Formula & Symmetry & System & Theory & Remark & Result & expt. \\
\hline
GaBi & I4/m & - & v2-sregTM & doubtful & DOS within ~0.2 eV of EF 0.492 states/eV per atom & - \\
Ni3In & Pm-3m & +5.4% shear strain between [110] and [001] & PBEsol+SOC & - & net magnetization 0.2 μB per atom & - \\
monoclinic ordered Ge1.5Si1.5C & No. 6 & ε_biax = +1.5% in the (001) plane & DFT-r2SCAN & - & lattice constant a 6.037 angstrom; b 3.567 angstrom; unit-cell parameter c 6.141 angstrom; ρ_calc 4.096 g/cm³; mean NN distance 2.001 angstrom; shortest bond length from C to its first coordination sphere 1.579 angstrom & - \\
hexagonal CrMoB4 & No. 191 & - & DFT-PBEsol & - & mean atomic volume 8 A^3/atom & - \\
cubic Sc4Po3Te & No. 221 & - & HISS & - & mean atomic volume 27 A^3/atom & - \\
tetragonal Sr3AsClBr2 & No. 123 & ε_biax = -0.5% in the (001) plane & DFT-PBEsol & - & mean atomic volume 33 A^3/atom & - \\
monoclinic C10O10Re2 & No. 15 & - & rVV10 & doubtful & directional harmonic mean hole mass ⟨1/mh*⟩⁻¹ 3.872 m_e & - \\
orthorhombic Ta3WCN2 & No. 44 & - & DFT-r2SCAN & - & DOS within ~0.2 eV of EF 0.292 states/eV per atom & - \\
rhombohedral CrCdO2 & No. 166 & - & PET-OMat-S (machine-learned potential) & - & C44 13.13 GPa; Hill-averaged Poisson ratio 0.352 & - \\
orthorhombic WMo11 & No. 71 & - & r2SCAN-L & - & DOS within ~0.4 eV of EF 0.631 states/eV per atom & - \\
tetragonal Ta5Mo3 & No. 123 & - & RPA@r2SCAN & - & E_form -0.1 eV atom⁻¹ & - \\
rhombohedral Sc3Fe2Co6Ni & No. 166 & - & DFT-PBEsol & - & net magnetization 0.8 μB per atom & - \\
orthorhombic Ni5Ag3 & No. 69 & uniaxial [100] strain of -3.6%, laterally clamped & DFT-r2SCAN & - & net magnetization 0.4 μB per atom & - \\
hexagonal V2GaC & No. 194 & - & r2SCAN+SOC & - & mean atomic volume 12 A^3/atom & - \\
C4H5N3O2 & P1 & at 4 GPa & PBEsol+D3(BJ) & - & directional harmonic mean hole mass ⟨1/mh*⟩⁻¹ 1.433 m_e & - \\
orthorhombic Fe14CoCd & No. 65 & ε_biax = +1.2% in the (001) plane & DFT-r2SCAN & - & maximum distance from Fe to its first-shell neighbors 3.115 angstrom; out-of-plane strain normal to (001) -0.927 % & - \\
chalcopyrite lithium gallium diselenide & - & - & PET-MAD-S 1.6+D3(BJ) (machine-learned potential) & - & incompressibility 40 GPa & - \\
monoclinic Na2Se5 & No. 12 & sheared by +0.75% between the [001] and [010] axes & GW (G0W0@HSE06) & - & computed min. direct gap 1.939 eV; optical transition energy (median) 3.811 eV & - \\
trigonal Co3CuInSb & No. 156 & - & WC & - & DOS within ~0.2 eV of EF 0.754 states/eV per atom; spin polarization near the Fermi level 13.28 %; largest atomic spin magnetic moment 0.478 Bohr magnetons & - \\
orthorhombic SnGe2O4 & No. 26 & - & MACE-MPA-0 (machine-learned potential) & without LO-TO splitting & top zone-centre optical mode 583 cm^-1 & - \\
tetragonal LaAu2Si2 & No. 129 & - & BEEF-vdW & - & mean atomic volume 20 A^3/atom & LaAu2Si2 (I4/mmm): volume 19.15 Å³/atom (diffraction) \\
orthorhombic RhSn & No. 62 & ε_biax = -2.4% in the (100) plane & DFT-PBEsol & - & mean atomic volume 18 A^3/atom & unstrained RhSn (P213): volume 16.92 Å³/atom (diffraction) \\
monoclinic MgHg2S3 & No. 9 & -2.4% uniaxial deformation along [010] & DFT-HSE06 & - & maximum distance from S to its first-shell neighbors 2.561 angstrom; mean strain normal to the load axis 0.820 % & - \\
orthorhombic Mn2FeCo & No. 44 & - & DFT (LDA) & - & net magnetization 1.4 μB per atom & - \\